Simulation summary

In the lab, CO2 (Pa-3) shows a volume of 14.82 Å³/atom (150 K, diffraction). BEEF-vdW gives carbon dioxide-III a V/N of 16.0 Å³/atom.
Measurements on unstrained WSi2 (I4/mmm) find a volume of 13.48 Å³/atom (diffraction). DFT (LDA) predicts that C40 tungsten disilicide (+2% uniaxial strain along [0001]) has a V/N of 13.2 Å³/atom.
DFT (r2SCAN) predicts that Ba$_{2}$Sr$_{2}$Se$_{3}$Te (I4/mmm) (at 4 GPa) has a V/N of 33.0 Å³/atom.
DFT-PBEsol gives TiCo$_{4}$Ge$_{3}$ (I4/mmm) (-2.4% biaxial strain in the (001) plane) a V/N of 11.9 Å³/atom.
AM05 gives Ba$_{4}$SrCdN$_{2}$Bi$_{2}$ (Cmmm) a V/N of 30.0 Å³/atom.
Experimentally, unstrained BaP2O4H4 (Ccce) has a volume of 13.64 Å³/atom (296 K, diffraction). MACE-MPA-0+D3(BJ) (machine-learned potential) gives BaP$_{2}$O$_{4}$H$_{4}$ (Ccce) (-1% uniaxial strain along [001]) a V/N of 13.6 Å³/atom.
When FePt3 (Pm-3m) is measured, the volume is 14.42 Å³/atom (diffraction). MACE-MPA-0 (machine-learned potential) predicts that isoferroplatinum (FePt$_{3}$) (remark: not the ground state) has a V/N of 15.0 Å³/atom.
DFT (r2SCAN) gives Sr2Ni3ZnGa4 (P-4m2) a V/N of 18.2 Å³/atom.
DFT (r2SCAN) predicts that InGa$_{6}$N$_{7}$ (R3m) (-1.5% uniaxial strain along [1-100]) has a V/N of 11.9 Å³/atom.
DFT-PBEsol predicts that HfZr$_{5}$C$_{6}$ (C2/m) has a V/N of 12.7 Å³/atom.
DFT-PBEsol predicts that NiZn7 (Fm-3m) has a V/N of 13.1 Å³/atom.
As measured, unstrained MnTe2 (Pa-3) has a volume of 27.89 Å³/atom (diffraction). r2SCAN+rVV10 predicts that MnTe2 (Cmce) (-0.8% biaxial strain in the (001) plane) has a V/N of 26.8 Å³/atom.
GFN1-xTB (tight binding) gives Ge2Si11C (Imm2) (at 12 GPa) a V/N of 18.5 Å³/atom.
DFT-PBEsol gives Ba$_{2}$Cu$_{2}$Cd$_{2}$Te$_{5}$ (P1) (at 1.5 GPa) a V/N of 29.0 Å³/atom.
DFT-PBEsol gives MgSiB$_{4}$ (Immm) a V/N of 8.9 Å³/atom.
hybrid DFT (HSE06) predicts that CsRbPtH$_{4}$ (I$\bar{4}$m2) has a V/N of 23.2 Å³/atom.
DFT (r2SCAN) predicts that Hf$_{3}$Pd (Pm$\bar{3}$n) has a V/N of 19.6 Å³/atom.
PET-MAD-S 1.6 (machine-learned potential) gives Al3B4N7 (R3m) (+1% uniaxial strain along [11-20]) a V/N of 7.9 Å³/atom.
r2SCAN+rVV10 predicts that Ge$_{5}$S$_{2}$Se$_{8}$ (C2/m) has a V/N of 22.4 Å³/atom.
DFT-PBEsol predicts that AlInTa2O8 (Cm) has a V/N of 13.1 Å³/atom.
DFT (r2SCAN) gives LuAgMo$_{2}$O$_{8}$ (P$\bar{3}$m1) (at 10 GPa) a V/N of 14.4 Å³/atom.
hybrid DFT (HSE06) predicts that Ag$_{4}$In$_{4}$Se$_{5}$S$_{3}$ (P1) (-2% biaxial strain in the (001) plane) has a V/N of 26.5 Å³/atom.
DFT (r2SCAN) gives BaCu$_{2}$O$_{3}$ (Cmmm) a V/N of 14.9 Å³/atom.
In experiments on CaC2 (P-1) at ambient pressure, the volume is 16.32 Å³/atom (diffraction). PET-OMAD-S (machine-learned potential) predicts that calcium carbide (CaC$_{2}$) (I4/mmm) (at 6 GPa) has a V/N of 14.1 Å³/atom.